compound; symmetry; system; functional; theoretical energy gap [eV]; lab value
In2BAlN4; Pm; -; DFT (LDA); 0.9; -
cubic Ag2 Au1 Sn1; Fm-3m, no. 225; -; AM05; 0.0; -
Mg1 O3 Pb2; -; two-dimensional crystal; PBE0@PBE; 4.4; -
monoclinic As1 O10 P1 Sb2; C2, no. 5; -0.75% strain applied along the [001] axis; HSE06@PBE; 3.9; -
Al1 Br3; -; two-dimensional crystal, lattice parameters set to IrBr3 values; HSEsol; 5.3; -
Pb2ZrTiO6; P4mm; -; DFT-PBE; 2.4; -
rhombohedral Mg6 Se5 Te1; R3, no. 146; -; HSEsol; 3.4; -
hexagonal Ti; P6/mmm, no. 191; +2% (10-10) biaxial strain; DFT-PBE; 0.0; unstrained Ti (P63/mmc): band gap 0 eV (a metal, no gap)